Computed values

L12-ordered CuAu3 (+1% biaxial strain in the (001) plane) was studied in PBE (remark: without LO-TO splitting), where its highest zone-center phonon equals 151 cm⁻¹.
Within PBE+D3(BJ), SnGeSe4 in P-3m1 (remark: without LO-TO splitting) is found to have a highest zone-center phonon of 271 cm⁻¹.
Experimentally, Si0.5Ge0.5 (diamond-type random alloy, Fd-3m) has a highest zone-centre phonon of 490 cm⁻¹ (film, 300 K, Raman scattering). Within PBEsol, SiGe in I-4m2 (+2% uniaxial strain along [110]) (remark: without LO-TO splitting) is found to have a highest zone-center phonon of 467 cm⁻¹.
Within PW91, rock-salt TiN in Fm-3m (remark: without LO-TO splitting) is found to have a highest zone-center phonon of 511 cm⁻¹.
Within PET-OMAD-S (machine-learned potential), a two-dimensional (2D) nanosheet of GaAs (remark: without LO-TO splitting) is found to have a highest zone-center phonon of 312 cm⁻¹.
CoIrSi4 in R-3m was studied in PET-OMat-S (machine-learned potential) (remark: without LO-TO splitting), where its highest zone-center phonon equals 345 cm⁻¹.
In the lab, MgSiO3 (R-3) shows a highest zone-centre phonon of 802 cm⁻¹ (powder, 293 K, Raman spectroscopy). MgSiO3 in Cm was studied in PBEsol (remark: without LO-TO splitting), where its highest zone-center phonon equals 949 cm⁻¹.
CsRbO in F-43m (-1.5% biaxial strain in the (001) plane, other dimensions held) was studied in PBEsol (remark: without LO-TO splitting), where its highest zone-center phonon equals 168 cm⁻¹.
LiSbO3 in R-3 (on the lattice of LiBiO3) was studied in PBEsol (remark: without LO-TO splitting), where its highest zone-center phonon equals 589 cm⁻¹.
SrCaHf2O6 in Cmmm was studied in PBE (remark: without LO-TO splitting), where its highest zone-center phonon equals 767 cm⁻¹.
Au4Fe in R-3m was studied in MACE-MPA-0 (machine-learned potential) (remark: without LO-TO splitting), where its highest zone-center phonon equals 191 cm⁻¹.
A two-dimensional (2D) nanosheet of GaInTe2 was studied in r2SCAN (remark: without LO-TO splitting), where its highest zone-center phonon equals 244 cm⁻¹.
Within LDA, Sr2AsF in P4/mmm (-3% biaxial strain in the (001) plane) (remark: without LO-TO splitting) is found to have a highest zone-center phonon of 326 cm⁻¹.
Within PET-OMat-S (machine-learned potential), Nb2TaHfN4 in C2/m (remark: without LO-TO splitting) is found to have a highest zone-center phonon of 594 cm⁻¹.
Experimentally, unstrained Si3N4 (P63/m) has a highest zone-centre phonon of 1047 cm⁻¹ (Raman). beta-Si3N4 (-3% uniaxial strain along [1-100], other dimensions held) was studied in PBE (remark: without LO-TO splitting), where its highest zone-center phonon equals 1061 cm⁻¹.
Within MACE-MPA-0 (machine-learned potential), TiCoTa in P3m1 (remark: without LO-TO splitting) is found to have a highest zone-center phonon of 186 cm⁻¹.
WHfO5 in Pmm2 was studied in PET-OMat-S (machine-learned potential) (remark: without LO-TO splitting), where its highest zone-center phonon equals 941 cm⁻¹.
anti-Ruddlesden-Popper Ca4Sb2O was studied in MACE-MPA-0+D3(BJ) (machine-learned potential) (remark: without LO-TO splitting), where its highest zone-center phonon equals 348 cm⁻¹.
CuRu7 in P4/mmm was studied in PET-OMat-S (machine-learned potential) (remark: without LO-TO splitting), where its highest zone-center phonon equals 236 cm⁻¹.
When unstrained BN (hexagonal, AA' stacking, P63/mmc) is measured, the highest zone-centre phonon is 1366 cm⁻¹ (Raman spectroscopy). Within r²SCAN+rVV10, h-BN in P63/mmc (+1.5% biaxial strain in the (0001) plane, other dimensions held) (remark: without LO-TO splitting) is found to have a highest zone-center phonon of 1286 cm⁻¹.
Within PBE, Al2GaAsSb2 in P3m1 (remark: without LO-TO splitting) is found to have a highest zone-center phonon of 340 cm⁻¹.
FeMn in P4/mmm was studied in MEAM (force field) (remark: without LO-TO splitting), where its highest zone-center phonon equals 209 cm⁻¹.
In5PAs4 in I-4 (+1% biaxial strain in the (001) plane) was studied in PBEsol (remark: without LO-TO splitting), where its highest zone-center phonon equals 300 cm⁻¹.
A two-dimensional (2D) nanosheet of WS2 (+3% biaxial strain in its plane) was studied in PBEsol (remark: without LO-TO splitting), where its highest zone-center phonon equals 423 cm⁻¹.
Within PBEsol, KLaNBr in R3m (+1.6% biaxial strain in the (11-20) plane, other dimensions held) (remark: without LO-TO splitting) is found to have a highest zone-center phonon of 364 cm⁻¹.
Within r2SCAN, rock-salt HfN (remark: without LO-TO splitting) is found to have a highest zone-center phonon of 500 cm⁻¹.
Within PBE, PbCdPt3Ca3 in R-3m (remark: without LO-TO splitting) is found to have a highest zone-center phonon of 270 cm⁻¹.
B2 AlNi was studied in PBE (remark: without LO-TO splitting), where its highest zone-center phonon equals 290 cm⁻¹.
Measurements on InN (F-43m) find a highest zone-centre phonon of 457 cm⁻¹ (film, Raman scattering). Within PBEsol, rock-salt InN in Fm-3m (on the lattice of HfN) (remark: without LO-TO splitting) is found to have a highest zone-center phonon of 381 cm⁻¹.
Within PBE+D3(BJ), RuWO4 in P-6m2 (remark: without LO-TO splitting) is found to have a highest zone-center phonon of 701 cm⁻¹.
Cu2InAlO4 in P-3m1 was studied in LDA (remark: without LO-TO splitting), where its highest zone-center phonon equals 777 cm⁻¹.
NbTi6N7 in R-3m was studied in PET-MAD-S 1.6 (machine-learned potential) (remark: without LO-TO splitting), where its highest zone-center phonon equals 565 cm⁻¹.